## potassium scandium iodide KScI3 in P63/mmc
r2SCAN+rVV10 results
charge-current spin polarization Pj (majority spin positive): 0.0 %
root-mean-square Fermi speed ⟨v_F²⟩^(1/2): 3.35 10⁵ m/s
minimum plasma frequency over all directions: 0.80 eV
electron mean free path–resistivity product λρ_0: 66.9 10⁻¹⁶ Ω m²
resistivity–mean free path product along the most favorable axis: 32.0 10⁻¹⁶ Ω m²
ρ0λ along the worst transport axis: 147.4 10⁻¹⁶ Ω m²

## strontium palladium hydride SrPdH in P4/mmm
phonons alone in r2SCAN, at 300 K results
electron λ_mfp (300 K, r2SCAN): 16.6 nm

## lithium calcium lutetium selenide LiCa2LuSe4 in Cmmm
r2SCAN+rVV10 results
theoretical density: 4.96 g cm⁻³
signed distance to the hull of all other phases (positive above): 20 meV/atom
cohesive energy per atom: 4.78 eV per atom

## sodium gallium telluride NaGaTe2 in I4/mcm
DFT (r2SCAN) results
conduction-band effective mass: 0.21 m_e

## intermetallic K3Cu3Bi2 in R-3m
r2SCAN+rVV10, averaged at 300 K results
average hole effective mass: 0.79 m_e

## LiICl2 in R-3m
r2SCAN+D4 results
remark: without LO-TO splitting
highest phonon wavenumber at q = 0 (without LO–TO splitting): 285 cm-1

## Nb2O4(TeO3) in P212121
DFT (r2SCAN) results
electronic contribution to the dielectric constant: 5.19

## silver rhodium sulfide AgRhS2 in Fd-3m
DFT (r2SCAN) results
theoretical density: 6.75 g cm⁻³
signed distance to the hull of all other phases (positive above): 121 meV/atom
cohesive energy per atom: 3.90 eV per atom

## La4CH2Br2 in R-3m
DFT (r2SCAN) results
calculated E_gap: 0.00 eV

## rhombohedral GaF3
DFT (r2SCAN) results
electronic contribution to the dielectric constant: 2.26

## Ba3Si2S in Cmmm
DFT (r2SCAN) results
volume per atom: 33.2 Å^3/atom

## lithium palladium hydride LiPdH in P4/mmm
DFT (r2SCAN) results
formation energy: -0.40 eV per atom

## Ti4InB2C2 in R3m
DFT (r2SCAN) results
net spin moment: 0.00 μ_B/atom

## strontium copper phosphide SrCuP in P63/mmc
DFT (r2SCAN) results
formation energy: -0.96 eV per atom

## strontium palladium hydride Sr2PdH6 in Fm-3m
DFT (r2SCAN) results
remark: the magnetic order is undecided
largest atomic magnetic moment: 0.19 μB
μ_0M_s: 0.00 T
Fermi-level spin polarization magnitude: 0.0 %
FM stabilisation energy against the most favourable competing order: -3.2 meV per magnetic atom

## sodium barium bismuth antimonide Na3Ba3Bi2Sb in P-62m
r2SCAN+rVV10 results
DOS effective mass of electrons mde: 0.39 m_e
smallest principal value of the conduction-band effective mass tensor: 0.19 m_e
maximum directional electron effective mass: 0.70 m_e
splitting between the lowest and next conduction bands at the conduction band minimum: 0.13 eV
hole DOS mass: 0.43 m_e
hole effective mass in the lightest direction: 0.13 m_e

## CuSi6P3 in Imm2
DFT (r2SCAN) results
theoretical density: 2.87 g cm⁻³
cohesive energy per atom: 4.36 eV per atom
DOS at EF: 0.053 per eV per atom

## L12 YPd3 in Pm-3m
linear response in PBEsol results
electron-phonon coupling strength: 0.20

## calcium lead fluoride CaPb3F8 in Pm-3m
DFT (r2SCAN) results
volume per atom: 16.3 Å^3/atom

## LaPO4 in I41/a
DFT (r2SCAN) results
calculated E_gap: 5.03 eV
measured: LaPO4 (P21/c): optical gap 8.0 eV (host exciton creation energy near 10 K)

## AlSbI6 in R-3
r2SCAN+rVV10 results
net spin moment: 0.00 μ_B/atom

## Cs4HgTeF4 in P3m1
DFT (r2SCAN) results
net spin moment: 0.00 μ_B/atom

## Zn2NF in I-42d
r2SCAN+rVV10 results
net spin moment: 0.00 μ_B/atom

## ordered BiSI0.5Cl0.5 in Pmm2
HSE06+D3 results
formation energy: -0.54 eV per atom

## CaY2H4O2 in Imm2
r2SCANh results
volume per atom: 12.8 Å^3/atom

## bismuth zinc palladium oxide Bi2ZnPdO6 in P21/c
DFT (r2SCAN) results
total (electronic + ionic) dielectric constant: 34.7

## CsAuO in I4/mmm
r2SCAN+rVV10 results
net spin moment: 0.00 μ_B/atom

## cesium palladium thallium phosphide CsPdTlP2 in Cmcm
DFT (r2SCAN) results
electronic contribution to the dielectric constant: 14.38

## defect chalcopyrite ZnGa2S4
hybrid DFT (HSE06) results
calculated smallest direct gap: 3.50 eV
theoretical density: 3.71 g cm⁻³
signed distance to the hull of all other phases (positive above): -29 meV/atom
measured: density 3.8 g/cm³ (thiogallate)

## AgAlGeSe4 in I-4
at 0 K, r2SCAN+rVV10 results
largest component of the clamped Pockels tensor: 5.78 pm/V
highest clamped EO figure of merit n³r: 98.4 pm/V
maximum clamped electro-optic figure of merit n³r/ε (ε along the field): 11.05 pm/V

## titanium niobium lead carbide Ti3NbPb2C2 in P3m1
DFT (r2SCAN) results
volume per atom: 15.8 Å^3/atom

## WO2Cl2 in Fmm2
hybrid DFT (HSE06) results
calculated E_gap: 3.59 eV
measured: WO2Cl2 (Cc): band gap 2.8 eV (UV-vis diffuse reflectance)